{"compound": "orthorhombic Y2ZnAl", "space_group": "Amm2, no. 38", "system": "Sn at the Zn position, sublattice concentration 1/6", "method": "HSE06 hybrid DFT", "average DOS within approximately ±0.4 eV of the Fermi level [states/eV per atom]": 0.692}
{"compound": "tetragonal MgPd4Zn2Ga", "space_group": "P4/mmm, no. 123", "system": "neutral Ga-on-Zn antisite defect (next to 4 Mg and 8 Pd), calculated in a cell of 32 atoms", "method": "r2SCAN+rVV10", "average DOS within approximately ±0.4 eV of the Fermi level [states/eV per atom]": 0.299}
{"compound": "Ca2Mg5Y", "space_group": "I4/mmm", "system": "neutral H interstitial, 32-atom cell", "method": "SG4", "average DOS within approximately ±0.4 eV of the Fermi level [states/eV per atom]": 0.668}
{"compound": "Nb6Mo5Rh", "space_group": "C2/m", "system": "neutral Rh-on-Mo antisite (site 2 of 3), 24-atom cell", "method": "r2SCAN+SOC", "remark": "doubtful: the average over energy may be far from the value at the Fermi level itself, and can even change the other way", "average DOS within approximately ±0.4 eV of the Fermi level [states/eV per atom]": 0.554}
{"compound": "tetragonal Pt5Au", "space_group": "P4/mmm, no. 123", "system": "Ni at the Pt position (site 3 of 3), doped with 10% nickel", "method": "GGA-PBEsol", "average DOS within approximately ±0.4 eV of the Fermi level [states/eV per atom]": 1.252, "spin polarization near E_F [%]": -11.34, "net μ_spin per cell [μB]": 1.399, "highest spin moment of any atom [μB]": 0.638}
{"compound": "cubic Ta6PtSn", "space_group": "Pm-3, no. 200", "system": "neutral Pt vacancy, calculated in a cell of 32 atoms", "method": "vdW-DF-cx", "average DOS within approximately ±0.4 eV of the Fermi level [states/eV per atom]": 1.087}
{"compound": "HfFe4Al", "space_group": "F-43m", "method": "HSE06 hybrid DFT", "average DOS within approximately ±0.4 eV of the Fermi level [states/eV per atom]": 0.626, "spin polarization near E_F [%]": -41.39, "highest spin moment of any atom [μB]": 2.815}
{"compound": "tetragonal AuSnBi2", "space_group": "P4/nmm, no. 129", "system": "Mn at the Bi position (5-fold site), sublattice concentration 1/16", "method": "r2SCAN+rVV10", "average DOS within approximately ±0.4 eV of the Fermi level [states/eV per atom]": 0.508, "spin polarization near E_F [%]": -2.26, "net μ_spin per cell [μB]": 3.863, "highest spin moment of any atom [μB]": 4.312}
{"compound": "tetragonal Ba2MgCu2", "space_group": "P4/mbm, no. 127", "system": "Mn at the Cu position, doped with 25% manganese", "method": "r2SCAN meta-GGA", "average DOS within approximately ±0.4 eV of the Fermi level [states/eV per atom]": 0.751, "spin polarization near E_F [%]": -6.81, "net μ_spin per cell [μB]": 4.4, "highest spin moment of any atom [μB]": 4.338}
{"compound": "trigonal SrMgPt2Si2", "space_group": "P-3m1, no. 164", "system": "neutral Si vacancy, calculated in a cell of 54 atoms", "method": "r2SCAN+SOC", "average DOS within approximately ±0.4 eV of the Fermi level [states/eV per atom]": 0.375}
{"compound": "MgZn2-type YbOs2", "system": "Ca at the Yb position, sublattice concentration 1/12", "method": "GGA-PBEsol", "average DOS within approximately ±0.4 eV of the Fermi level [states/eV per atom]": 2.790}
{"compound": "tetragonal Ni3GeS4", "space_group": "I-42m, no. 121", "system": "Cr at the Ni position (site 1 of 2), sublattice concentration 1/12", "method": "GGA-PBEsol", "average DOS within approximately ±0.4 eV of the Fermi level [states/eV per atom]": 0.745, "spin polarization near E_F [%]": 4.99, "highest spin moment of any atom [μB]": 2.336}
{"compound": "trigonal Sr3MnNi2O9", "space_group": "P-3m1, no. 164", "method": "vdW-DF2", "average DOS within approximately ±0.4 eV of the Fermi level [states/eV per atom]": 0.953, "spin polarization near E_F [%]": 23.72, "highest spin moment of any atom [μB]": 2.146}
{"compound": "hexagonal IrCo11", "space_group": "P-6m2, no. 187", "method": "HSE06 hybrid DFT", "remark": "doubtful: the cells may be in different spin or electronic states, so their differences needn't come from the stated change", "average DOS within approximately ±0.4 eV of the Fermi level [states/eV per atom]": 0.337, "spin polarization near E_F [%]": -20.14, "highest spin moment of any atom [μB]": 2.096}
{"compound": "orthorhombic Nb4Al3", "space_group": "Cmmm, no. 65", "method": "SCAN+rVV10", "average DOS within approximately ±0.4 eV of the Fermi level [states/eV per atom]": 0.760}
{"compound": "AlB2-type TaB2", "space_group": "P6/mmm", "system": "Al substituting for Ta, 12.5% Al", "method": "GGA-PBEsol", "average DOS within approximately ±0.4 eV of the Fermi level [states/eV per atom]": 0.304}
{"compound": "hexagonal TiIrGe", "space_group": "P-6m2, no. 187", "method": "vdW-DF-cx", "average DOS within approximately ±0.4 eV of the Fermi level [states/eV per atom]": 0.655}
{"compound": "tetragonal RuRh2Al3", "space_group": "P4/mmm, no. 123", "system": "Pb at the Al position (8-fold site), sublattice concentration 1/12", "method": "r2SCAN meta-GGA", "average DOS within approximately ±0.4 eV of the Fermi level [states/eV per atom]": 0.257}
{"compound": "GdPdCd", "space_group": "P-62m", "system": "Y substituting for Gd, 16.7% Y", "method": "r2SCAN meta-GGA", "average DOS within approximately ±0.4 eV of the Fermi level [states/eV per atom]": 0.647, "spin polarization near E_F [%]": 8.75, "net μ_spin per cell [μB]": 37.68, "highest spin moment of any atom [μB]": 7.228}
{"compound": "orthorhombic Mg5Sc3", "space_group": "Cmmm, no. 65", "system": "Mn at the Sc position (14-fold site), sublattice concentration 1/12", "method": "r2SCAN meta-GGA", "average DOS within approximately ±0.4 eV of the Fermi level [states/eV per atom]": 0.756, "spin polarization near E_F [%]": -2.31, "highest spin moment of any atom [μB]": 4.381}
{"compound": "D03 Fe3Ge", "method": "optB88-vdW", "average DOS within approximately ±0.4 eV of the Fermi level [states/eV per atom]": 0.934, "spin polarization near E_F [%]": -7.47, "highest spin moment of any atom [μB]": 2.536, "experiment": "Fe3Ge (Pm-3m): ordered moment 2.2 μB (for Fe, magnetization and Mossbauer spectroscopy)"}
{"compound": "tetragonal ScCoAl5", "space_group": "P4/mmm, no. 123", "system": "neutral Al-on-Sc antisite defect, calculated in a cell of 28 atoms", "method": "DFT-LDA", "average DOS within approximately ±0.4 eV of the Fermi level [states/eV per atom]": 0.396}
{"compound": "NiAs-type SnCu", "space_group": "P6_3/mmc, no. 194", "method": "r2SCAN+rVV10", "average DOS within approximately ±0.4 eV of the Fermi level [states/eV per atom]": 0.283}
{"compound": "CoNiCu3Al5", "space_group": "P4mm", "method": "GGA-PBEsol", "average DOS within approximately ±0.4 eV of the Fermi level [states/eV per atom]": 0.275, "spin polarization near E_F [%]": -5.72, "highest spin moment of any atom [μB]": 0.509}